[r2SCAN] Ga₂BiSbS₈ (space group Cmmm) (remark: without LO-TO splitting): highest zone-center phonon = 362 cm⁻¹
[LDA+SOC] Ti₆PtAu intermetallic (space group Pm-3): density of states within about 0.2 eV of the Fermi level = 1.175 states/eV per atom
[PBEsol] Li₃SbSe₂Te₂ (space group Cmm2): volume = 33.4 Å³ per atom
[PET-MAD-S 1.6 (machine-learned potential)] ordered Mg₀.₂₅Cd₀.₅Zn₀.₂₅Te (space group I-4): bulk modulus = 40 GPa
[SOGGA11] V₃B₄ (vanadium boride) (space group Immm), ε_[100] = +2%, uniaxial: volume = 9.1 Å³ per atom; vs measured: unstrained V3B4 (Immm): volume 8.52 Å³/atom (diffraction)
[mBEEF] MgOBr (space group C2/m): calculated band gap = 3.01 eV
[LDA] delafossite PdCoO₂, +1.6% isotropic strain within the (10-10) plane: density of states within about 0.2 eV of the Fermi level = 0.237 states/eV per atom, mean Fermi velocity = 3.821 10⁵ m/s
[PBEsol] Ga₄BP₅ (space group R3m) (remark: without LO-TO splitting): highest zone-center phonon = 717 cm⁻¹
[r2SCAN] LuWO₄ (lutetium tungsten oxide) (space group P2/c), pressure: 20 GPa: longest distance from O to its first shell of neighbours = 2.361 Å, change in volume = -9.243 %
[PBEsol] AgIrS₂ (silver iridium sulfide) (space group P-3m1): formation energy = -0.20 eV per atom
[SOGGA] ordered Ta₀.₅Nb₀.₅Au₄ (space group Cmmm): volume = 16.8 Å³ per atom
[PBEsol] CsNaPdH₂ (cesium sodium palladium hydride) (space group I4mm) (remark: without LO-TO splitting): highest zone-center phonon = 1768 cm⁻¹